First-principles data

Crystal & Space group & Case & Method & Remark & Result & expt. \\
\hline
La$_2$ScAlO$_6$ & R-3 & biaxially strained by -1.6% in the (0001) plane & GGA-PBEsol & - & mean atomic volume 11.7 Å3/atom & - \\
Ba$_6$Mg$_{14}$NiCu$_8$ & Fm-3m & - & GGA-PBE & - & largest on-site spin moment 0.000 μB & - \\
ordered TiSi$_{0.625}$Ge$_{0.375}$ & Pm & - & SCAN & - & computed VBM–CBM gap 0.00 eV & - \\
LaLuAl$_2$O$_6$ & Imm2 & biaxially strained by -1% in the (100) plane & GGA-PBE & - & computed smallest direct gap 4.463 eV & - \\
Zr$_2$NCl & P-6m2 & biaxially strained by +2.4% in the (0001) plane & GGA-PBE & - & ε$_{zz}$ (z normal to the (0001) plane) -0.995 % & - \\
NaCl-type BaSe & - & biaxially strained by +1.5% in the (001) plane & GW (G₀W₀@PBE) & - & computed smallest direct gap 3.304 eV & unstrained BaSe (NaCl structure, Fm-3m): smallest direct gap = 3.66 eV (2 K, at X) \\
ordered Hf$_{0.5}$Zr$_{0.5}$TaSi$_2$ & Pmm2 & biaxially strained by -2% in the (001) plane & r²SCAN & - & a-axis lattice constant 2.980 Å; length of lattice vector b 8.336 Å; length of lattice vector c 5.441 Å; D$_{calc}$ 9.139 g/cm3; average distance from each atom to its closest neighbor 2.698 Å; distance from silicon to the closest atom in its first coordination shell 2.660 Å & - \\
VNbO$_4$ & Pmma & uniaxial strain ε = -3% along [010] & MACE-MPA-0 (machine-learned potential) & - & strain-induced change in total energy 7.095 meV atom⁻¹; longitudinal stress in uniaxial tension (+) or compression (−) -3.899 GPa & - \\
W2Sn2S5Te3 & P3m1 & +1% biaxial strain in the (0001) plane, other dimensions held & r²SCAN+D3(BJ) & - & D(E) averaged from about 0.4 eV below to about 0.4 eV above E$_F$ 0.222 states/eV per atom; strain-induced change in total energy 2.729 meV atom⁻¹; average in-plane stress (tensile positive) 1.913 GPa & - \\
Mg$_2$Al$_5$ & C2/m & - & PET-OMAD-S (machine-learned potential) & - & softest optical mode frequency at q = 0 (negative if unstable) 110.4 1/cm & - \\
ordered Si$_{0.5}$Ge$_{0.5}$ & P6$_3$mc & biaxially strained by -1.5% in the (0001) plane & DFT-LDA & - & mean atomic volume 20.1 Å3/atom & - \\
CdHgZn2S4 & P3m1 & at 2 GPa & GGA-PBE & - & directionally averaged hole effective mass (harmonic mean) 0.326 m_0 & - \\
alpha-MnTe & - & uniaxial strain ε = -1% along [1-100] & GGA-PBEsol & - & mean magnitude of the group velocity on the Fermi surface 3.025 10⁵ m/s; largest on-site spin moment 3.921 μB & unstrained MnTe (NiAs type, P63/mmc): ordered moment = 5 μB (for Mn) \\
Al & Fm-3m & +1% biaxial strain in the (001) plane & PBEsol+D3(BJ) & - & D(E) averaged from about 0.2 eV below to about 0.2 eV above E$_F$ 0.377 states/eV per atom; mean magnitude of the group velocity on the Fermi surface 14.85 10⁵ m/s; average in-plane stress (tensile positive) 2.017 GPa & - \\
Li2VNbO6 & R3 & - & GGA-PBEsol & doubtful & effective mass of electrons 2.11 m_0 & - \\
Ga2NAs & P3m1 & +0.5% biaxial strain in the (10-10) plane & PBE+D3 & - & mean atomic volume 17.2 Å3/atom & - \\
ordered Cd$_{0.25}$Zn$_{0.75}$O & Pm & - & GGA-PBE & - & average distance from the Cd site to its 4 nearest neighbors 2.192 Å & - \\
GaVC2 & P3m1 & +1.5% uniaxial strain along [0001] & r²SCAN & doubtful: it relaxed to a cell whose proportions differ from the given one's by over 8% & computed VBM–CBM gap 0.00 eV & - \\
Ga$_2$AlP$_3$ & P3m1 & - & PBE+D3(BJ) & - & ΔE$_f$ -0.46 eV atom⁻¹ & - \\
ordered WSe$_{1.5}$S$_{0.5}$ & - & ultrathin sheet, in-plane ε$_{xx}$ = ε$_{yy}$ = +0.5% & PW91 & doubtful & E$_{vac}$ − E$_{CBM}$ 3.63 eV & - \\
Mo$_2$C & Fd-3m & - & GGA-PBEsol & - & mean atomic volume 12.1 Å3/atom & - \\
GeSe & - & sheet & DFT-LDA & - & valence band maximum below the vacuum level 4.42 eV & - \\
VTaNb$_2$N$_4$ & P4/mmm & - & GGA-PBE & - & D(E) averaged from about 0.2 eV below to about 0.2 eV above E$_F$ 0.539 states/eV per atom; near-E$_F$ spin polarization 9.79 %; largest on-site spin moment 0.871 μB & - \\
Ba$_2$RuTaO$_6$ & P4/mmm & - & GGA-PBEsol & - & D(E) averaged from about 0.2 eV below to about 0.2 eV above E$_F$ 0.319 states/eV per atom; near-E$_F$ spin polarization -23.82 %; largest on-site spin moment 0.510 μB & - \\
double perovskite Sr$_2$AlSbO$_6$ & - & uniaxial strain ε = +2.25% along [110] & PBE+D4 & - & mean atomic volume 12.4 Å3/atom & - \\
C49 ZrSi$_2$ & - & biaxially strained by +1% in the (001) plane, cell otherwise fixed & revPBE & - & computed VBM–CBM gap 0.00 eV & unstrained ZrSi2 (Cmcm): band gap = 0 eV (metallic, no gap) \\
ordered AlSe$_{0.625}$S$_{0.375}$ & P3m1 & - & PBE+D3 & - & computed VBM–CBM gap 1.18 eV & - \\
LiCo$_3$C & Pm-3m & non-spin-polarized & MS2 & - & mean atomic volume 9.9 Å3/atom & - \\
rhodochrosite (manganese(II) carbonate) & - & +2% biaxial strain in the (10-10) plane, other dimensions held & r²SCAN & - & largest on-site spin moment 4.582 μB; average in-plane stress (tensile positive) 4.429 GPa & unstrained MnCO3 (calcite, R-3c): ordered moment = 5 μB (for Mn) \\
ordered WTe$_{1.5}$S$_{0.5}$ & - & ultrathin sheet, in-plane ε$_{xx}$ = ε$_{yy}$ = +3% & GGA-PBEsol & - & computed smallest direct gap 0.970 eV & - \\
AgInW$_2$O$_8$ & P2/c & biaxially strained by -1.6% in the (001) plane & MACE-MPA-0 (machine-learned potential) & - & mean atomic volume 13.1 Å3/atom & unstrained AgInW2O8 (P2/c): volume = 12.95 Å³/atom (diffraction) \\
Al$_2$CO & P-6m2 & - & DFT-LDA & - & a-axis lattice constant 3.417 Å; length of lattice vector c 4.025 Å; D$_{calc}$ 3.344 g/cm3; average distance from each atom to its closest neighbor 1.973 Å & Al2CO (wurtzite, P63mc): density = 3.09 g/cm³ (X-ray density) \\